Computed values

Q: What does r²SCAN give for gamma-magnesium orthogermanate?
A: The E_form is -2.6 eV/atom.

Q: What does HSE give for NbI3Br in C2/m?
A: The calculated minimum vertical gap between the valence and conduction bands is 1.46 eV.

Task: estimate the r²SCAN+U result for KCoMn2O6 in C2/m.
Answer: E_form -1.8 eV/atom

Q: What does HSE give for orthorhombic thallium monosulfide (TlS) in No. 64?
A: The calculated electronic band gap is 0.9 eV.
In the lab, TlS (I4/mcm) shows a band gap of 0.9 eV.

Q: What does r²SCAN give for orthorhombic LiPd in No. 65?
A: The average volume per atom is 14 A^3/atom.
In the lab, LiPd (P-6m2) shows a volume of 13.70 Å³/atom (diffraction).

Task: estimate the r²SCAN result for tetragonal MnTi4N5 in No. 139.
Answer: ρ 5.55 g cm⁻³, E_coh 6.25 eV/atom and total density of states (TDOS) at EF 0.36 per eV per atom

Q: What does GGA-PBE give for orthorhombic Cr3NiAs4 in No. 51?
A: The E_form is -0.2 eV/atom.

Task: estimate the GGA-PBE result for SnF2 in P41212.
Answer: E_form -2.3 eV/atom
Measurements on SnF2 (monoclinic, C2/c) find a formation enthalpy of -649 kJ/mol, or -2.24 eV/atom.

Task: estimate the r²SCAN result for Heusler Co2MnSb in Fm-3m.
Answer: magnetization μ_0M (r2SCAN) 1.31 T

Q: What does r²SCAN give for ThP2 in Pnma?
A: The ρ is 7.39 g cm⁻³, the formation energy with respect to competing phases is 29 meV per atom, the E_coh is 5.48 eV/atom and the total density of states (TDOS) at EF is 0.11 per eV per atom.

Task: estimate the GGA-PBE result for monoclinic AgBi3Te3S2 in No. 11.
Answer: ρ 7.15 g cm⁻³, formation energy with respect to competing phases 27 meV per atom and E_coh 2.85 eV/atom

Task: estimate the r²SCAN result for orthorhombic lithium iron(III) oxide (LiFeO2) in No. 58.
Answer: calculated electronic band gap 0.7 eV

Q: What does r²SCAN give for monoclinic Lu2C2Te in No. 12?
A: The ρ is 9.03 g cm⁻³, the E_coh is 6.06 eV/atom and the total density of states (TDOS) at EF is 0.318 per eV per atom.

Task: estimate the HSE result for orthorhombic germanium oxide (GeO2) in No. 36.
Answer: calculated electronic band gap 5.8 eV
Measurements on GeO2 (rutile, P42/mnm) find a band gap of 4.6 eV (single crystal, spectroscopic ellipsometry).

Q: What does GGA-PBE give for double perovskite LiPr2IrO6?
A: The average volume per atom is 13 A^3/atom.
When it is measured, the volume is 12.08 Å³/atom (diffraction).

Task: estimate the r²SCAN result for monoclinic Lu4O5S in No. 10.
Answer: calculated minimum vertical gap between the valence and conduction bands 2.57 eV

Q: What does DD-r²SCANH with spin-orbit coupling give for orthorhombic K2PdBr2F2 in No. 25?
A: The offset of the lowest direct gap above the band gap computed with DD-r²SCANH is 0.19 eV.

Task: estimate the GGA-PBE result for rhombohedral YNi12B6 in No. 166.
Answer: E_form -0.4 eV/atom

Q: What does r²SCAN+rVV10 give for orthorhombic cobalt phosphosulfide (CoPS) in No. 31?
A: The E_form is -0.6 eV/atom.

Q: What does r²SCAN give for rhombohedral TaNbCN in No. 160 (spin-restricted)?
A: The E_form is -0.8 eV/atom.

Q: What does derived from G0W0 from HSE06 give for β-strontium imide (start: HSE06)?
A: The G0W0 correction to the HSE06 band gap is 0.96 eV.

Task: estimate the HSE result for monoclinic ordered Sr0.5Ca0.5SiN2 in No. 4.
Answer: calculated electronic band gap 4.9 eV

Q: What does r²SCAN+rVV10 give for trigonal ordered SbSe0.5S0.5 in No. 156?
A: The average volume per atom is 27 A^3/atom.

Task: estimate the r²SCAN+U result for triclinic K4MnMo3O12 in No. 1.
Answer: average volume per atom 18 A^3/atom

Task: estimate the r²SCAN+rVV10 result for Na2Ca3Sb4 in P21.
Answer: net magnetization 0.0 μB per atom

Task: estimate the r²SCAN+rVV10 result for tetragonal silver(I) nitrate (AgNO3) in No. 82.
Answer: net magnetization 0.0 μB per atom

Q: What does r²SCAN give for monoclinic Ba2ZnO2Br2 in No. 12?
A: The ρ is 5.03 g cm⁻³ and the E_coh is 4.39 eV/atom.

Q: What does r²SCAN give for hexagonal ThMnCo4 in No. 186?
A: The E_form is -0.1 eV/atom.

Task: estimate the rev-vdW-DF2 result for Pb2PoBr2 in R-3m.
Answer: net magnetization 0.0 μB per atom

Q: What does r²SCAN+rVV10 give for monoclinic Cu2(CO3)Br2 in No. 5?
A: The ρ is 4.63 g cm⁻³, the formation energy with respect to competing phases is 77 meV per atom and the E_coh is 4.27 eV/atom.

Task: estimate the PBEsol+DMFT at 600 K result for orthorhombic titanium(III) oxyfluoride (TiOF) in No. 59 (double counting: following, kelvin: 600).
Answer: share of the density of states projected onto magnetic ions at the poorer gap edge in dynamical mean-field theory (0 if there is no gap or a wide band sets it) 92 %

Q: What does GGA-PBE give for orthorhombic NiIrB in No. 43?
A: The net magnetization is 0.0 μB per atom.